First-principles data

PBE+D3(BJ) run on trigonal TaWS₃Se (No. 156), substitutional phosphorus on the sulfur site (site 1 of 3), 8.33% P finished: lattice parameter along the a axis = 3.266 angstrom, cell length c = 12.12 angstrom, mean distance between the dopant and its 3 nearest neighbours = 2.439 angstrom, relative change in mean atomic volume = -0.313 %
PBEsol run on cubic calcium fluoride (CaF₂) (No. 225) finished: lattice parameter along the a axis = 5.425 angstrom, ρ_calc = 3.248 g/cm3, ⟨dNN⟩ = 2.349 angstrom, minimum distance between any two atoms = 2.349 angstrom [observed: a = 5.46 Å (host lattice for dilute Eu2+ doping), density 3.18 g/cm³ (CaF2 type)]
PBEsol run on hexagonal sodium mercury antimonide (Na₆HgSb) (No. 187) finished: lattice parameter along the a axis = 6.879 angstrom, cell length c = 5.452 angstrom
PBEsol run on orthorhombic SnSi₅Ge₆ (No. 25), substitutional boron on the silicon site (site 2 of 3), 1 in 10 finished: lattice parameter along the a axis = 3.914 angstrom, b-axis length = 11.86 angstrom, cell length c = 5.596 angstrom, mean distance between the dopant and its 4 nearest neighbours = 2.128 angstrom, relative change in mean atomic volume = -3.601 %
PBEsol run on Co2NiSi6 (P-3m1) finished: lattice parameter along the a axis = 3.758 angstrom, cell length c = 9.267 angstrom
r²SCAN run on Mg2GeSiN4 (P21) finished: lattice parameter along the a axis = 5.387 angstrom, b-axis length = 5.067 angstrom, cell length c = 6.535 angstrom
PBE run on hexagonal Ti₂PBr (No. 187) finished: lattice parameter along the a axis = 3.370 angstrom, cell length c = 6.933 angstrom, ρ_calc = 5.031 g/cm3, ⟨dNN⟩ = 2.543 angstrom, minimum distance between any two atoms = 2.476 angstrom
PBE run on rhombohedral ZrTaCN (No. 160) finished: lattice parameter along the a axis = 3.208 angstrom, cell length c = 15.83 angstrom
PBEsol run on orthorhombic cadmium zinc oxide (CdZnO₂) (No. 31) finished: lattice parameter along the a axis = 3.377 angstrom, b-axis length = 6.084 angstrom, cell length c = 5.320 angstrom, ρ_calc = 6.375 g/cm3, ⟨dNN⟩ = 2.015 angstrom, minimum distance between any two atoms = 1.948 angstrom
PBEsol run on monoclinic cobalt nickel silicide (CoNiSi₄) (No. 12) finished: lattice parameter along the a axis = 12.51 angstrom, b-axis length = 3.768 angstrom, cell length c = 6.536 angstrom, ρ_calc = 5.038 g/cm3, ⟨dNN⟩ = 2.292 angstrom, lattice angle β of the conventional cell = 100.1 degrees
PBEsol run on monoclinic lanthanum yttrium oxide (LaYO₃) (No. 12) finished: lattice parameter along the a axis = 13.45 angstrom, b-axis length = 3.815 angstrom, cell length c = 6.503 angstrom, ρ_calc = 6.221 g/cm3, ⟨dNN⟩ = 2.288 angstrom, lattice angle β of the conventional cell = 118.0 degrees
PBE run on cubic BN (No. 216), substitutional aluminum on the boron site, 1 in 27 finished: lattice parameter along the a axis = 3.658 angstrom, mean distance between the dopant and its 4 nearest neighbours = 1.757 angstrom, relative change in mean atomic volume = 2.716 %
PBEsol run on rhombohedral indium gallium oxide (InGaO₃) (No. 161) finished: lattice parameter along the a axis = 5.267 angstrom, cell length c = 13.81 angstrom
PBEsol run on 24R-SiC finished: lattice parameter along the a axis = 3.081 angstrom, cell length c = 60.45 angstrom [observed: a = 3.08, c = 68 Å (27R)]
PBE+D3(BJ) run on trigonal HfSSe (No. 156), substitutional tantalum on the hafnium site, 1 in 9 finished: lattice parameter along the a axis = 3.618 angstrom, cell length c = 5.930 angstrom, mean distance between the dopant and its 6 nearest neighbours = 2.542 angstrom, relative change in mean atomic volume = -2.002 %
PBEsol run on Mg3ZnO4 (R-3m) finished: lattice parameter along the a axis = 2.992 angstrom, cell length c = 29.22 angstrom, ρ_calc = 4.449 g/cm3, ⟨dNN⟩ = 2.106 angstrom, minimum distance between any two atoms = 2.095 angstrom
PBE run on trigonal MgCd intermetallic (No. 156), substitutional indium on the cadmium site (site 2 of 3), under +1.5% of biaxial strain in the (0001) plane, 8.33% In finished: lattice parameter along the a axis = 3.273 angstrom, cell length c = 14.74 angstrom, mean distance between the dopant and its 12 nearest neighbours = 3.205 angstrom, relative change in mean atomic volume = 1.085 %
PBEsol run on orthorhombic scandium tantalum germanide (ScTaGe₄) (No. 22) finished: lattice parameter along the a axis = 5.101 angstrom, b-axis length = 8.701 angstrom, cell length c = 8.944 angstrom, ρ_calc = 8.641 g/cm3, ⟨dNN⟩ = 2.667 angstrom, minimum distance between any two atoms = 2.660 angstrom
LDA run on hexagonal Au₂AgSn intermetallic (No. 187) finished: lattice parameter along the a axis = 4.118 angstrom, cell length c = 5.601 angstrom, ρ_calc = 12.53 g/cm3, ⟨dNN⟩ = 2.754 angstrom, minimum distance between any two atoms = 2.748 angstrom
r²SCAN run on tetragonal potassium rubidium hydride (KRbH₂) (No. 123), substitutional sodium on the potassium site, 1 in 8 finished: lattice parameter along the a axis = 4.104 angstrom, cell length c = 5.805 angstrom, mean distance between the dopant and its 6 nearest neighbours = 2.742 angstrom, relative change in mean atomic volume = -2.040 %
PBEsol run on beryllium aluminum boride (BeAlB), slab model of the (110) surface, about 9 Å thick finished: lattice parameter along the a axis = 3.494 angstrom, b-axis length = 4.942 angstrom, ⟨dNN⟩ = 2.104 angstrom, out-of-plane distance between the outermost atoms = 7.150 angstrom
PBEsol run on NaZnAs (P4/nmm) finished: lattice parameter along the a axis = 4.121 angstrom, cell length c = 7.046 angstrom [observed: a = 4.176 Å]
PBE run on Be2SiGeAs4 (I-4) finished: lattice parameter along the a axis = 5.414 angstrom, cell length c = 10.86 angstrom
PBE run on trigonal zirconium tantalum aluminum carbide (ZrTaAlC) (No. 164), substitutional lead on the aluminum site, 12.5% Pb finished: lattice parameter along the a axis = 3.218 angstrom, cell length c = 14.32 angstrom, mean distance between the dopant and its 12 nearest neighbours = 3.121 angstrom, relative change in mean atomic volume = 1.128 %